Q: What does rigid-ion Morse (force field) give for ordered Sr0.5Ca0.5O (P4/mmm, #123) (at 6 GPa)?
A: The lowest optical phonon frequency at Γ (imaginary shown as negative) is 121.8 1/cm.

Q: What does HSE06 hybrid DFT give for Li2BaI4 (C2/m) (remark: without LO-TO splitting)?
A: The highest phonon wavenumber at q = 0 (without LO–TO splitting) is 299 1/cm.

Q: What does r2SCAN meta-GGA give for AgHg2InSe2S2 (Cm, #8)?
A: The cell volume per atom is 27 A^3/atom.

Q: What does rMS-RPBEl give for NiAu (P4/nmm, #129) (at 4 GPa)?
A: The DOS near EF (about ±0.2 eV) is 0.694 states/eV per atom, the Fermi velocity averaged over the Fermi surface is 3.495 10⁵ m/s, the degree of spin polarisation around EF is -56.77 % and the highest spin magnetic moment among all atomic sites is 0.638 μB.

Q: What does DFT (PBEsol) give for BeHgZnS3 (Imm2, #44) (+0.75% biaxial strain in the (100) plane)?
A: The lowest optical phonon frequency at Γ (imaginary shown as negative) is 38.52 1/cm.

Q: What does rSCAN give for Ag3P (Pmmn) (remark: doubtful: it includes the strain energy of another functional's geometry)?
A: The enthalpy of formation is 0.2 eV/atom.

Task: estimate the r2SCAN meta-GGA result for Ag2HgGeSe3Te (Cm, #8) (at 4 GPa).
Answer: cell volume per atom 25 A^3/atom

Task: estimate the r2SCAN+D3(BJ)-ATM result for NaAg4Br5 (I4/mmm) (remark: doubtful: it includes the strain energy of another functional's geometry).
Answer: enthalpy of formation -0.9 eV/atom

Task: estimate the SCAN result for La2Rh (P-3m1, #164).
Answer: cell volume per atom 35 A^3/atom

Task: estimate the r2SCAN meta-GGA result for Mg3BN3 (P63/mmc) (+3% uniaxial strain along [1-100]).
Answer: cell volume per atom 13 A^3/atom
As measured, unstrained Mg3BN3 (P63/mmc) has a volume of 12.46 Å³/atom (diffraction).

Q: What does r2SCAN meta-GGA give for IrPdGeSi (Pmn21, #31)?
A: The cell volume per atom is 15 A^3/atom.

Q: What does r2SCAN+D3(BJ)-ATM give for MgP2O6 (P-31m)?
A: The enthalpy of formation is -2.4 eV/atom.

Task: estimate the DFT (PBEsol) result for Ag4Sn (C2/m, #12).
Answer: vL (polycrystal) 3.683 km/s, speed of sound (shear waves, polycrystal) 1.583 km/s and Debye temperature ΘD from the average sound velocity 203.8 K

Q: What does DFT-LDA give for ordered Al0.75Ga0.25Te0.5Se0.25S0.25 (Cm, #8)?
A: The electron effective mass m* is 0.32 m0.

Task: estimate the r2SCAN-L result for Zr3VC2N2 (P-6m2, #187).
Answer: enthalpy of formation -1.2 eV/atom

Q: What does SCAN give for Pb2HgSnS4 (Pmm2) (remark: doubtful: it includes the strain energy of another functional's geometry)?
A: The enthalpy of formation is -0.4 eV/atom.

Q: What does PET-OMat-S (machine-learned potential) give for CaRh2GaSi (I4mm) (at 15 GPa) (remark: without LO-TO splitting)?
A: The highest phonon wavenumber at q = 0 (without LO–TO splitting) is 420 1/cm.

Q: What does DFT (PBEsol) give for TiHfCN (Pmm2, #25) (on the lattice of TiNbCN)?
A: The DOS near EF (about ±0.2 eV) is 0.638 states/eV per atom, the Fermi velocity averaged over the Fermi surface is 2.789 10⁵ m/s, the free-carrier plasma energy averaged over all directions is 3.845 eV and the direction-averaged ρλ is 10.77 10⁻¹⁶ Ω m².

Q: What does r2SCAN+rVV10 give for CoBr3 (C2/m, #12)?
A: The lowest optical phonon frequency at Γ (imaginary shown as negative) is 83.37 1/cm.

Q: What does rev-vdW-DF2 give for Rb2CaCdF6 (Fm-3m, #225)?
A: The cell volume per atom is 18 A^3/atom.

Task: estimate the HSE06+D3(BJ) result for ordered MoS1.2Se0.8 (Cm, #8) (remark: doubtful: it includes the strain energy of another functional's geometry).
Answer: enthalpy of formation -0.9 eV/atom

Task: estimate the r2SCAN meta-GGA result for Ba4Te3Se (Pm-3m).
Answer: static dielectric constant κ 14

Task: estimate the r2SCAN meta-GGA result for Sn2PbO6 (Cm).
Answer: calculated band gap 1.1 eV

Task: estimate the SevenNet-l3i5 (machine-learned potential) result for Zr4CoAg (P4/mmm, #123).
Answer: enthalpy of formation -0.1 eV/atom

Task: estimate the HISS result for Ni6SiSb (P4/mmm, #123).
Answer: C33 311.4 GPa, C44 103.9 GPa, Poisson's ratio (Voigt–Reuss–Hill average) 0.326, vL (polycrystal) 6.021 km/s, speed of sound (shear waves, polycrystal) 3.061 km/s and Debye temperature ΘD from the average sound velocity 456.2 K

Task: estimate the rVV10 result for ZrTi2Se6 (P-3m1, #164) (-2.4% uniaxial strain along [1-100]).
Answer: lowest optical phonon frequency at Γ (imaginary shown as negative) 23.59 1/cm

Task: estimate the SevenNet-0 (machine-learned potential) result for BaPtAu4 (Cmmm) (at 4 GPa).
Answer: cell volume per atom 22 A^3/atom

Task: estimate the DFT (PBEsol) result for Ta5Ru (P4/mmm, #123).
Answer: DOS near EF (about ±0.2 eV) 0.711 states/eV per atom, free-carrier plasma energy averaged over all directions 6.191 eV, intraband plasma frequency ωp (E ∥ ab) 6.909 eV, intraband plasma frequency ωp (E ∥ c) 4.416 eV, direction-averaged ρλ 8.015 10⁻¹⁶ Ω m² and in-plane ρ0 × λ (⊥ c) 6.324 10⁻¹⁶ Ω m²

Task: estimate the DFT (PBEsol) result for In4Ga3Sb7 (R3m, #160).
Answer: cell volume per atom 32 A^3/atom

Q: What does HSE03 give for ordered Sc3Si0.5Ge0.5C (Fm-3m, #225)?
A: The DOS near EF (about ±0.2 eV) is 0.411 states/eV per atom.

Task: estimate the HSE06 hybrid DFT result for MgTe (Fm-3m, #225) (+4.5% biaxial strain in the (111) plane).
Answer: calculated band gap 0.6 eV
Measurements on unstrained MgTe (phase not stated) find a band gap of 3.5 eV (approximate).

Q: What does PET-OMat-S (machine-learned potential) give for InB5P6 (R3, #146)?
A: The lowest optical phonon frequency at Γ (imaginary shown as negative) is 142.4 1/cm.